At the the RPA on formation and cohesion (on r2SCAN's orbitals) level, rock-salt CaO (Fm-3m) shows a RPA cohesive energy of 5.24 eV per atom and a RPA energy of formation ΔE$_f$ of -3.23 eV per atom. In experiments on it, the cohesive energy is 5.505 eV per atom and the formation enthalpy is -634.9 kJ/mol (cubic, 298 K).

At the r2SCANh level, ScIn3S6 (I41/amd) shows a total magnetic moment per atom of 0.00 μ_B/atom.

At the r2SCAN level, the (311) surface of Y2MgSe4 (Fd-3m) shows a surface energy of 0.68 J/m².

According to r2SCAN+rVV10, half-Heusler ScPtSb (F-43m) has a density of 9.47 g cm⁻³, an energy above the convex hull of competing phases of -250 meV atom⁻¹ and a crystal binding energy relative to isolated atoms of 5.67 eV per atom.

At the r2SCAN level, a (100)-oriented surface of ThCo$_2$Ni$_3$ (Cmmm) shows a work function Φ of 3.77 eV.

At the r2SCAN level, orthorhombic La$_2$CoO$_4$ (Cmce) shows a density of 6.90 g cm⁻³, an energy above the convex hull of competing phases of 28 meV atom⁻¹ and a crystal binding energy relative to isolated atoms of 6.37 eV per atom.

According to AFQMC on cohesion (against r2SCAN+rVV10), Al$_2$SnTe (I-42d) has an AFQMC correction to the cohesive energy of -0.07 eV per atom.

According to BEEF-vdW, Ba$_3$Sc$_2$O$_6$ (I4/mmm) (compare: mixture) has a formation energy calculated with the BEEF-vdW functional of -3.129 eV per atom, a Bayesian error estimate for the energy of formation (BEEF-vdW) of 0.318 eV per atom, a spread in the energy relative to the mixture of competing phases of 9 meV atom⁻¹ and a share of ensemble functionals that energetically favor it over the mixture of competing phases of 99 %.

According to HSE06, Mn2Fe3Cr(PO4)6 (P1) has a V/N of 11.8 Å^3/atom.

At the the RPA on the bulk modulus (on r2SCAN's orbitals) level, Hf$_3$TaGa$_2$ (Fmm2) shows a B$_0$ (RPA) of 145 GPa.

At the r2SCAN level, the (112) surface of BaAl2H8 (P4/mnc) (remark: perhaps lowered by a distortion) shows a surface energy of 0.28 J/m².

According to PBEsol+DMFT at 600 K with a fixed double counting, paramagnetic, Mn$_2$ZnC (P6$_3$/mmc) has a paramagnetic DMFT band gap of 0.0 eV, a largest instantaneous local magnetic moment along one axis from DMFT of 2.55 μB and a DMFT persistent local moment of 1.82 μB.

According to r2SCAN, a (110)-oriented surface of KInSe$_2$ (I4/mcm) has a surface energy of 0.23 J/m².

At the r2SCAN level, CrWO$_4$ (Cmmm) shows a bulk modulus B$_0$ of 245 GPa.

At the HSE06 level, luzonite (Cu$_3$AsS$_4$) shows a calculated band gap of 1.18 eV. When it is measured, the band gap is 1.2 eV.

According to r2SCAN, CeO (Fm-3m) (no spin) has a ΔE$_f$ of -3.06 eV per atom.